We ran DFT-PBEsol on LaO3Y (space group P3m1) and found that its lowest optical phonon at the zone centre (negative if imaginary) is 119.5 cm⁻¹.

Measurements on WSi2 (hexagonal, P6222) find a band gap of 0.4 eV (film, from temperature dependence of resistivity, resistivity versus temperature). When tetragonal WSi2 (space group I4/mmm) (-2.25% biaxial strain in the (100) plane, other dimensions held) is calculated with LDA+SOC, the computed band gap is 0.0 eV.

Experimentally, AlAs (F-43m) has a smallest direct gap of 3.02 eV (300 K). When WZ AlAs is calculated with PBE0@PBE, the computed smallest direct gap is 3.118 eV.

Measurements on O2Zr (P21/c) find a band gap of 5.5 eV. When O2Zr (space group Pbcn) is calculated with DFT-PBEsol (remark: doubtful: it relaxed to a cell whose proportions differ from the given one's by over 8%), the computed band gap is 4.0 eV.

We ran DFT (r2SCAN) on B2O7PbSc2 (space group R32) (-1% uniaxial strain along [0001]) and found that its volume is 17 Å³/atom.

As measured, CoSi (P213) has a highest zone-centre phonon of 423.4 cm⁻¹ (B20 cubic, single crystal, 40 K, inelastic neutron scattering). When epsilon-CoSi is calculated with PET-MAD-S 1.6 (machine-learned potential) (remark: without LO-TO splitting), the highest zone-center phonon is 439 cm-1.

When MnO3Ti (space group R3c) (at 2.5 GPa) is calculated with DFT (r2SCAN), the magnetic moment is 1.0 μB/atom.

When C5PbSi4 (space group R3m) (-1.2% biaxial strain in the (0001) plane) is calculated with DFT-PBE, the lattice constant a is 3.175 Å, the lattice constant c is 40.13 Å, the density is 5.399 g/cm³, the mean distance to the nearest neighbour is 1.911 Å, the shortest distance from Si to its first shell of neighbours is 1.840 Å and the longest distance from Si to its first shell of neighbours is 1.936 Å.